Calculated properties

PET-OMat-S (machine-learned potential) predicts that Ru₂NiAl in Fm3̄m ((001) plane strained biaxially by +1%) has a volume per atom of 13.1 Å³/atom.

PBE+U predicts that Ca₂GdIr₂Ga₇ in R3̄m has a volume per atom of 19.4 Å³/atom.

Experimentally, Cu3As (phase not stated) has a formation enthalpy of -2.8 kcal/mol (298 K). SevenNet-0 (machine-learned potential) predicts that copper(I) arsenide (Cu₃As) in Pm3̄n has a formation energy from the elements of 0.09 eV atom⁻¹.

Measurements on unstrained Pb4Ga4GeS12 (P-421c) find a band gap of 2.35 eV (optical spectrum). HSE06 predicts that Pb4Ga4GeS12 in P-421c (+1.2% biaxial strain in the (001) plane) has a theoretical band gap Eg of 3.25 eV.

PBEsol gives In2GaN3 in Immm (remark: without LO-TO splitting) a maximum zone-center phonon frequency (no LO-TO splitting) of 539 1/cm.

r²SCAN+rVV10 predicts that Ge₂Ga₂S₅ in P3̄m1 ((0001) plane strained biaxially by -2.4%) has a unit-cell parameter a of 3.543 angstrom, a lattice parameter c of 15.28 angstrom, a density of 4.449 g/cm3, an avg. NN distance rNN of 2.482 angstrom, a shortest S–neighbor distance in the first coordination shell of 2.335 angstrom and a longest center-to-vertex distance in the S coordination polyhedron of 2.665 angstrom.

PBEsol predicts that Zr₅Sb₄ in P6₃/mcm has a volume per atom of 21.6 Å³/atom.

B3PW91 predicts that MgBe₃S₃Se in Pmm2 has a theoretical band gap Eg of 4.18 eV.

optB88-vdW gives CBr3F3Ge in C2/m (at 3 GPa) an electron effective mass m* of 1.43 m_e.

Stillinger-Weber (force field) predicts that Hg₄SSeTe₂ in P1 has a transverse wave speed cT in a polycrystalline solid of 1.433 km/s and a Debye temperature (elastic) of 154.5 K.

r2SCAN gives AuInSTe in R3m a bulk modulus K of 39 GPa.

PBEsol gives La4In2O in I4/mmm a volume per atom of 28.7 Å³/atom.